DFT results

| Compound | Symmetry | System | experiment | Method | Remark | Result |
|---|---|---|---|---|---|---|
| Rh6B2Sn5 | #189 | C incorporated on the B sublattice (C(B)) (site 1 of 2), 1 in 4 | - | DFT-LDA | - | density of states within about 0.4 eV of the Fermi level 0.327 states/eV per atom |
| YCl3 | C2/m | sheet, 2 layers | - | PBE+D3(BJ) | - | electron affinity 3.47 eV |
| In3AlGa2N6 (10-10) surface | #157 | 5.1 Å film | - | GGA-PBE | - | electron affinity 4.62 eV |
| BaZrGe2 (100) surface | #31 | 7.8 Å film | - | DFT-LDA | - | density of states within about 0.2 eV of the Fermi level 0.505 states/eV per atom |
| LaIrSi3 | #107 | - | a = 4.278, c = 9.831 Å (BaNiSn3-type tetragonal, 300 K, powder neutron diffraction) | r²SCAN | - | lattice constant a 4.286 Å; lattice constant c 9.872 Å |
| Ga2S3 | Imm2 | (100) surface, 7.3 Å film | - | PBEsol+D3 | doubtful: it includes the strain energy of another functional's geometry | surface energy 0.66 J/m2 |
| ordered W0.5Mo0.5SeTe | #31 | - | - | PET-MAD-S 1.6+D3(BJ) (machine-learned potential) | - | bulk modulus 40 GPa |
| α-GeS | - | nanosheet, 1 layer | - | rev-vdW-DF2 | doubtful | cleavage energy 0.52 J/m2 |
| CdBiO2Br | #11 | - | CdBiO2Br (alloy, I4/mmm): band gap 2.76 eV (nanostructure, diffuse reflectance) | HSE | - | calculated widest gap near the Fermi level 3.700 eV; calculated gap between filled and empty levels 3.700 eV |
| SnSi2CGe2 | #44 | - | - | DFT-LDA | doubtful | density of states within about 0.2 eV of the Fermi level 0.023 states/eV per atom |
| ZrTiN (100) surface | #31 | 7.9 Å film | - | r²SCAN | doubtful: it includes the strain energy of another functional's geometry | surface energy 2.39 J/m2 |
| ordered Hf0.75Zr0.25O2 | #121 | neutral missing Hf atom (v(Hf)) (site 2 of 2), 24-atom cell | - | GGA-PBEsol | doubtful: the moment doesn't fit the electron count, so bands are partly filled on this k-mesh | calculated widest gap near the Fermi level 3.697 eV; calculated gap between filled and empty levels 0.000 eV |
| RuAsN (100) surface | #31 | 4.2 Å film | - | r²SCAN | - | work function 4.69 eV |
| ordered Cd0.5Zn0.5O | #123 | neutral antisite Zn on the Cd sublattice (Zn(Cd)), 32-atom cell, from the pure elements | - | MACE-MPA-0 (machine-learned potential) | - | formation energy -0.81 eV |
| CdHg5Zn2S4Se4 | Amm2 | - | - | Stillinger-Weber (force field) | - | bulk modulus 64 GPa |
| CuTe | - | sheet | - | GGA-PBE | - | density of states within about 0.4 eV of the Fermi level 0.372 states/eV per atom |